First-principles data

Task: estimate the PBE result for Fe10ScSi2 (Immm).
Answer: energy of formation -0.25 eV/atom

Q: What does optB86b-vdW give for PdPtRu3Si5 (P4mm) (remark: doubtful: it includes the strain energy of another functional's geometry)?
A: The energy of formation is -0.43 eV/atom.

Experiment gives unstrained AgInSe2 (chalcopyrite, I-42d) a density of 5.81 g/cm³ (X-ray).
Q: What does PBEsol give for CuAu-ordered silver indium selenide (ε_biax = +1.5% in the (110) plane)?
A: The lattice constant a is 4.190 Å, the lattice constant c is 6.243 Å, the density is 5.771 g/cm³, the mean distance to the nearest neighbour is 2.610 Å, the shortest distance from Se to its first shell of neighbours is 2.607 Å and the longest distance from Se to its first shell of neighbours is 2.618 Å.

In the lab, unstrained LaNbO4 (monoclinic fergusonite, C2/c) shows a band gap of 4.35 eV (powder, UV-vis diffuse reflectance).
Q: What does HSE06+D3(BJ) give for lanthanum niobate (P-4m2) (cell parameters taken from YNbO4)?
A: The theoretical band gap is 2.52 eV.

In experiments on unstrained MnHg (Pm-3m), the band gap is 0 eV (metallic, no gap).
Task: estimate the LDA (VWN) result for B2 MnHg (+1% axial strain in the [001] direction).
Answer: theoretical band gap 0.00 eV

Q: What does PET-MAD-S 1.6+D3(BJ) (machine-learned potential) give for Sb4SeTe5 (Cm)?
A: The lowest optical phonon at the zone centre (negative if imaginary) is 26.92 cm⁻¹.

Q: What does PBEsol give for TaBiSn2O6 (R-3)?
A: The hole mass (harmonic mean over directions) is 0.554 m_e.

Q: What does PBE+U give for VRbCs2O3 (P2_1/c)?
A: The theoretical gap between filled and empty bands at the mesh's k-points, which can be wider than the band gap (0 if under 0.1 eV) is 0.88 eV.

Task: estimate the PBEsol result for a 2D form of GeWTe3.
Answer: electron affinity 4.27 eV

Q: What does r2SCAN give for SnMnCu2Te4 (I-42m)?
A: The volume is 29.4 Å³/atom.

Task: estimate the PBEsol result for PZT 50/50 (P4mm).
Answer: lattice constant a 5.628 Å, lattice constant c 4.273 Å, density 7.967 g/cm³ and mean distance to the nearest neighbour 2.035 Å

Task: estimate the PBEsol result for Al3PAs2 (P3m1).
Answer: lowest optical phonon at the zone centre (negative if imaginary) 65.32 cm⁻¹, mean electronic relative permittivity 9.108, long-wavelength refractive index (mean over directions) 3.018 and birefringence (extraordinary less ordinary index) -0.002

When unstrained WSi2 (I4/mmm) is measured, the volume is 13.48 Å³/atom (diffraction).
Q: What does PBE give for tetragonal WSi2 (I4/mmm) (-2.25% biaxial strain in the (100) plane)?
A: The volume is 13.3 Å³/atom.

Q: What does PBE give for AlGaY2N4 (Pmm2)?
A: The mean electron mass is 0.60 m_e.

Q: What does PBE0@PBE give for a 2D form of SnPbO2?
A: The theoretical band gap is 4.04 eV.

When RuAl (Pm-3m) is measured, the volume is 13.39 Å³/atom (diffraction).
Task: estimate the PBE result for CsCl-type ruthenium aluminide.
Answer: volume 13.5 Å³/atom

Task: estimate the LDA result for Ga2SnO4 (Ama2).
Answer: volume 14.4 Å³/atom

Task: estimate the PET-OMAD-S (machine-learned potential) result for HfAl2SnO6 (P4/mmm) (at 4 GPa).
Answer: volume 9.8 Å³/atom

Q: What does PET-MAD-S 1.6 (machine-learned potential) give for PbZrO3 (P4mm) (-1.5% biaxial strain in the (001) plane) (remark: without LO-TO splitting)?
A: The top optical phonon is 571 cm-1.

As measured, CuSbSe2 (orthorhombic, Pnma) has an optical gap of 1.05 eV (single crystal, solvothermally grown).
Q: What does GLLB-SC give for příbramite (copper antimony diselenide) (Pnma) (ε_biax = -2% in the (010) plane)?
A: The theoretical band gap is 1.28 eV.

Task: estimate the rev-vdW-DF2 result for GaBP2 (R3m) (-4.5% biaxial strain in the (0001) plane).
Answer: volume 14.9 Å³/atom

Q: What does MS2 give for AuGeN (P6_3mc) (remark: doubtful: it includes the strain energy of another functional's geometry)?
A: The energy of formation is 0.32 eV/atom.

Task: estimate the HSE06 result for SnSi2Ge3 (I-4m2) (ε_biax = +1% in the (001) plane).
Answer: theoretical band gap 0.78 eV

Task: estimate the WC result for FeInO3 (R-3).
Answer: net moment 0.00 μB/atom